monoclinic EuKPSe$_{4}$ (space group P2$_{1}$/m) / revPBE / V/N 32.9 Å³/atom [observed: volume 29.30 Å³/atom (173 K, diffraction)]
rock-salt AgCl (space group Fm-3m) / r2SCANh / Debye temp. 154 K [observed: Debye temperature 180 K (calorimetric, fit at T near theta/2)]